Computed values

When the (11-20) surface of Ge3SSeTe (space group P3m1) (9.9 Å film) is calculated with HSE06, the electron affinity is 3.97 eV. We ran HSE06 on a (001) film of MgZnO2 (about 11 Å thick, with Hg for the outermost Zn) and found that its electron affinity is 3.18 eV. We ran PBE+D3 on the (100) SnMg2SiN4 surface (space group #82) (11.8 Å thick layer) and found that its electron affinity is 5.11 eV. When the (110) gallium(III) antimonide surface (17.6 Å thick layer) is calculated with PBEsol, the electron affinity is 4.16 eV. In the lab, it shows an electron affinity of 4.06 eV (single crystal, (110) face, photoelectric threshold minus gap). When an ultrathin sheet of Y2Te2S is calculated with LDA, the electron affinity is 5.25 eV. When an ultrathin sheet of GaCrS2Br2 (space group #25) (layer number N = 1) is calculated with PBE (remark: doubtful), the electron affinity is 5.57 eV. When the (001) anhydrite-type NaO4Cl surface (10.7 Å thick layer) is calculated with PBEsol, the electron affinity is 2.08 eV. When the (10-10) zinc monoxide surface (5.6 Å thick layer) is calculated with LDA, the electron affinity is 4.74 eV. As measured, it has an electron affinity of 4.6 eV ((10-10) face). We ran r2SCAN on the (001) surface of α-cristobalite SiO2 (space group P41212) (5.3 Å film) and found that its electron affinity is 4.14 eV. In experiments on SiO2 (amorphous), the electron affinity is 0.9 eV (300 K, approximate). When the (110) indium monoantimonide surface (9.4 Å thick layer) is calculated with r2SCAN+rVV10, the electron affinity is 3.88 eV. As measured, the (110) surface of InSb (F-43m) has an electron affinity of 4.59 eV (single crystal, (110) face, photoelectric threshold minus gap). When an ultrathin sheet of ordered Cd0.5Zn0.5Cl2 is calculated with PBE, the electron affinity is 3.84 eV. When an ultrathin sheet of α-stannous selenide (2L) is calculated with rev-vdW-DF2, the electron affinity is 3.74 eV. In the lab, SnSe (orthorhombic (GeS-type, Pnma)) shows an electron affinity of 4.03 eV ((100) face, photoemission plus optical absorption).